Calculated properties

| compound | space group | system | method | remark | result | experiment |
|---|---|---|---|---|---|---|
| orthorhombic yttrium orthoaluminate | - | (001) in-plane biaxial strain of -0.8% | DFT (r2SCAN) | - | strain energy per atom 1.552 meV per atom; average in-plane stress (σ_xx + σ_yy)/2 (tensile > 0) -3.087 GPa | - |
| SrCaS2O8 | P-3m1 | - | DFT (r2SCAN) | without LO-TO splitting | highest Γ-point phonon frequency 1203 cm⁻¹ | - |
| RbCd4P2As | R-3m | - | PBEsol+D3(BJ) | - | lowest optical phonon frequency at Γ (imaginary shown as negative) 42.37 cm⁻¹ | - |
| TaCu | Cmcm | - | optB88-vdW | - | density of states N(E) averaged over approximately E_F ± 0.2 eV 0.683 states/eV per atom; mean carrier speed at the Fermi energy 4.098 10⁵ m/s | - |
| BeZn2Te3 | P3m1 | at 1.5 GPa | DFT (r2SCAN) | - | mean atomic volume 26 Å^3/atom | - |
| Pd5Ge2Si3 | P4/mmm | on the lattice of Ru5Ge2Si3 | DFT (r2SCAN) | - | electrical resistivity at 300 K 13 μΩ cm | - |
| SrTiPt2Ga | I-4m2 | under biaxial strain of -1.5% in the (001) plane, other dimensions fixed | HISS | - | calculated bandgap energy 0.0 eV | - |
| Pb4SSe2Te | P2/m | (001) in-plane biaxial strain of -1.6% | DFT (r2SCAN) | - | lattice constant a 7.499 Å; unit-cell parameter b 4.331 Å; lattice parameter c 7.724 Å; density 8.022 g/cm^3; mean nearest-neighbour (NN) spacing 3.064 Å; minimum first-shell coordination distance d_min of S 3.055 Å | - |
| Ti2W2N3 | I4/mmm | - | OFR2 | - | E_form -1.2 eV/atom | - |
| Na2HgTe2 | I4/mmm | - | hybrid DFT (HSE06) | - | m_e* 0.26 m_e | - |
| BeCdSe2 | Pmn2_1 | - | BLYP | doubtful | hole effective mass (harmonic mean over directions) 0.815 m_e | - |
| hexagonal zinc telluride | P6_3mc | +2.25% shear, axes [0001] and [1-100] | DD-RSH-CAM | - | calculated direct band gap 2.457 eV | ZnTe (P63mc): band gap 2.3 eV (nanostructure, micro-photoluminescence of single nanowires at room temperature) |